First-principles data

With PBE, we obtain for WO2 (P21/c) a formation energy from the elements of -1.59 eV atom⁻¹. In the lab, it shows a formation enthalpy of -570 kJ/mol, or -1.97 eV/atom (298 K).
With PBE+U, we obtain for ScInCrO5 (Cmc21) a length of lattice vector a of 3.848 Å, a lattice constant b of 10.26 Å and a lattice constant c of 10.61 Å.
With PBE, we obtain for GeO2 (P6422) an average volume per atom of 16.9 A^3/atom. When GeO2 (P42/mnm) is measured, the volume is 9.22 Å³/atom (diffraction).
With r²SCAN, we obtain for PtNi5 (C2/m) a DOS at the Fermi level of 0.829 states/eV per atom, a spin polarisation near the Fermi level of -65.31 % and a highest spin magnetic moment among all atomic sites of 0.900 μ_B.
Calculations on RuCo2NiSi8 (Cm) (8 GPa) with GFN1-xTB (tight binding) yield an average volume per atom of 13.9 A^3/atom.
With r²SCAN, we obtain for Nb3Pt3SnGeSi2 (Pm) (on the lattice of Nb3Co3SnGeSi2) a nearest-neighbor distance averaged over all atoms of 2.385 Å and an average distance from the Pt site to its first coordination shell of 2.485 Å.
Calculations on Ta2NbAl6 (C222) with PBE yield a D_calc of 6.715 g cm⁻³, a nearest-neighbor distance averaged over all atoms of 2.724 Å, a length of lattice vector a of 4.996 Å, a lattice constant b of 8.745 Å, a lattice constant c of 6.982 Å and a ⟨dNN⟩ (Al site, 10-fold coordination) of 2.840 Å.
Calculations on In2GaAlO6 (R3) with PBEsol yield an average volume per atom of 10.9 A^3/atom.
Calculations on PdFeCo (I4mm) (in the unit cell of MnFeCo) with PBE yield a ⟨vF⟩ of 3.003 10⁵ m/s, a highest spin magnetic moment among all atomic sites of 2.399 μ_B, an orientationally averaged unscreened plasma frequency of 6.349 eV, an intraband plasma energy for polarisation parallel to the basal plane of 6.698 eV, a Drude plasma frequency for light polarized along c of 5.585 eV and a product of resistivity and electron mean free path, averaged over directions of 6.447 10⁻¹⁶ Ω m².
With PBEsol, we obtain for Mo3CrN4 (C2/m) (+1.5% [0001] uniaxial strain, lateral dimensions fixed) a nearest-neighbor distance averaged over all atoms of 2.121 Å, a shortest Mo–neighbor distance in the first coordination shell of 2.166 Å and a distance from molybdenum to the furthest atom in its first coordination sphere of 2.171 Å.
Calculations on a sheet of Ge4NH4I with revPBE yield a calculated energy band gap of 1.34 eV.
With MACE-MPA-0 (machine-learned potential), we obtain for HoAgSe2 (I41/amd) a softest optical mode frequency at q = 0 (negative if unstable) of -25.64 1/cm.
Calculations on AlGaO3 (R3c) with PET-OMAD-S (machine-learned potential) (remark: without LO-TO splitting) yield an ω_max(Γ) of 691 1/cm.
With PBEsol, we obtain for CuCoNi2Al4 (Pmmm) (uniaxial [010] strain of -1%) a length of lattice vector a of 2.873 Å, a lattice constant b of 5.686 Å, a lattice constant c of 5.808 Å, a D_calc of 6.088 g cm⁻³, a nearest-neighbor distance averaged over all atoms of 2.472 Å and a shortest Cu–neighbor distance in the first coordination shell of 2.521 Å.
Calculations on trigonal Te (P3121) (4.5 GPa) with PBE+rVV10L yield a calculated energy band gap of 0.00 eV. In the lab, Te (P3121) at ambient pressure shows a band gap of 0.34 eV (298 K).
With PBEsol, we obtain for Ge3Sn3N8 (P-6) a calculated energy band gap of 0.75 eV.
With HSE06, we obtain for InSbTe3 (Cm) (0.5 GPa) a calculated energy band gap of 0.38 eV.
Calculations on L10 AuAg (under biaxial strain of -0.5% in the (100) plane) with PBE (remark: without LO-TO splitting) yield an ω_max(Γ) of 149 1/cm.
With r²SCAN, we obtain for zincblende SiGe (F-43m) (under biaxial strain of +2.4% in the (110) plane) a calculated energy band gap of 0.61 eV. When Si0.5Ge0.5 (alloy, amorphous) is measured, the optical gap is 1.45 eV (film, hydrogenated a-Si,Ge:H, about 50 at.% Ge, glow discharge, Tauc plot).
With PBE, we obtain for Nb3CrP3 (Cmcm) a highest spin magnetic moment among all atomic sites of 2.290 μ_B.
With PBEsol, we obtain for cinnabar HgTe (P3121) a length of lattice vector a of 4.506 Å, a lattice constant c of 10.16 Å, a D_calc of 9.149 g cm⁻³ and a nearest-neighbor distance averaged over all atoms of 2.744 Å. Experiment gives HgTe (F-43m) a density of 8.17 g/cm³.
With MACE-MPA-0 (machine-learned potential), we obtain for Ni2Cu3 (C2/m) a GH of 61.77 GPa, a VRH Young's modulus of 162.9 GPa, a ν_VRH of 0.319, a longitudinal wave velocity of the polycrystalline aggregate of 5.111 km s⁻¹, a polycrystalline transverse sound velocity of 2.637 km s⁻¹ and a Debye temperature (elastic) of 389.2 K.
With PBE, we obtain for Sm9Co5Si8 (Immm) a length of lattice vector a of 4.157 Å, a lattice constant b of 9.162 Å and a lattice constant c of 22.89 Å.
Calculations on a sheet of TiSnS4 (isotropic in-plane strain of +2%) with HSE06 yield a calculated lowest direct bandgap of 1.556 eV.